{"compound": "Zn9In(CN2)10", "space_group": "P1", "method": "DFT (r2SCAN)", "atomic volume [Å³/atom]": 13}
{"compound": "Au4W2Ta3", "space_group": "I4/mmm, tetragonal", "method": "DFT (r2SCAN)", "atomic volume [Å³/atom]": 17}
{"compound": "RbSiTe2", "space_group": "Fmm2, orthorhombic", "method": "DFT (r2SCAN)", "atomic volume [Å³/atom]": 41}
{"compound": "HeTa4P", "space_group": "I422, tetragonal", "system": "NM calculation", "method": "DFT (r2SCAN)", "atomic volume [Å³/atom]": 15}
{"compound": "AsO2 (arsenic dioxide)", "space_group": "C2/c, monoclinic", "method": "r²SCAN+rVV10", "atomic volume [Å³/atom]": 10, "experiment": "AsO2 (Pnma): volume = 13.63 Å³/atom (diffraction)"}
{"compound": "Hf2Sc2RbN5", "space_group": "R-3m, rhombohedral", "method": "DFT (r2SCAN)", "atomic volume [Å³/atom]": 13}
{"compound": "Bi2Ni2CoS2", "space_group": "C2/m, monoclinic", "method": "r²SCAN+rVV10", "atomic volume [Å³/atom]": 18}
{"compound": "Ag2BaSiTe4", "space_group": "I-42m, tetragonal", "method": "HSEsol", "atomic volume [Å³/atom]": 31}
{"compound": "PdRuV", "space_group": "P4/nmm, tetragonal", "method": "DFT (r2SCAN)", "atomic volume [Å³/atom]": 14}
{"compound": "SnTc2Mo7", "space_group": "P4/nmm, tetragonal", "method": "r²SCAN+rVV10", "atomic volume [Å³/atom]": 16}
{"compound": "Mg3NiGa3", "space_group": "C2/m", "method": "DFT (r2SCAN)", "atomic volume [Å³/atom]": 18}
{"compound": "HgIF", "space_group": "P2_1/m, monoclinic", "method": "HSE06+D3", "atomic volume [Å³/atom]": 26}